DFT results

MnMgGe (I4mm) / PBEsol / volume 14.8 Å^3/atom; vs lab value: MnMgGe (P4/nmm): volume = 17.21 Å³/atom (diffraction)
CeCo2Al3 (P6/mmm) / r2SCAN (remark: doubtful; without LO-TO splitting) / top zone-centre optical mode 474 cm^-1
BaSbH (P1), ε_biax = +3% in the (010) plane, all other strains zero / HSE06 / calculated direct gap E_g,dir 1.103 eV
ordered Ba0.25Sr0.75O (Pm-3m) / r2SCAN / formation enthalpy -2.88 eV per atom
KInS2 (Pna2_1), ε_biax = +2% in the (100) plane, all other strains zero / PBEsol / energy relative to the unstrained structure 4.806 meV per atom / average in-plane stress (σ_xx + σ_yy)/2 (tensile > 0) 1.373 GPa
Bi2S2Te (Immm) / rev-vdW-DF2 / B_0 35 GPa
HfIrSb (P4/nmm) / r2SCAN / calculated density 12.35 g/cc / average nearest-neighbor distance ⟨d_NN⟩ 2.756 Å
C8H6N2O2Se4 (P-1), at 1.5 gigapascals / r2SCAN+D3(BJ) (remark: doubtful) / conduction-band effective mass 0.50 m_e
Rb2TiWN4 (I-4) / HISS+SOC / conduction-band effective mass 0.58 m_e
3R-TaS2 (R3m) / r2SCAN+rVV10 / density of states within about 0.2 eV of the Fermi energy 0.744 states/eV per atom / ⟨v_F⟩ 2.707 10⁵ m/s
1T-VS2, (10-10) plane strained biaxially by -0.5% / r2SCAN+D3(BJ) / density of states within about 0.2 eV of the Fermi energy 0.721 states/eV per atom / ⟨v_F⟩ 3.145 10⁵ m/s / energy relative to the unstrained structure 0.373 meV per atom / average in-plane stress (σ_xx + σ_yy)/2 (tensile > 0) -0.685 GPa
Co2Pt2Cu3 (C2/m), (001) plane strained biaxially by +0.75% / HSE03 / density of states within about 0.2 eV of the Fermi energy 0.333 states/eV per atom / spin polarisation near the Fermi level -28.67 % / maximum site-projected spin moment 2.329 μ_B
CrAl4 (I4/m), spins antiparallel between neighbouring (001) planes / PBEsol / density of states within about 0.4 eV of the Fermi energy 0.535 states/eV per atom / maximum site-projected spin moment 0.760 μ_B / energy relative to the FM-initialized state 1.10 meV per Cr atom
Sn5Mg2Se3Te4 (Imm2) / PBEsol (remark: doubtful: the gap is so narrow that the bands may be crossed or inverted) / calculated band gap E_g 0.13 eV
TiSnS4 (P-4m2) / PBEsol (remark: doubtful: the gap is so narrow that the bands may be inverted) / directionally averaged hole effective mass (harmonic mean) 0.469 m_e
Mo2RhCo (P4/mmm) / r2SCAN / elastic stiffness coefficient c13 194.6 GPa / elastic stiffness coefficient c33 457.3 GPa / elastic stiffness coefficient c44 178.0 GPa / ν_H 0.288 / longitudinal acoustic velocity (polycrystalline average) 6.583 km/s / transverse sound velocity v_t of the polycrystalline aggregate 3.590 km/s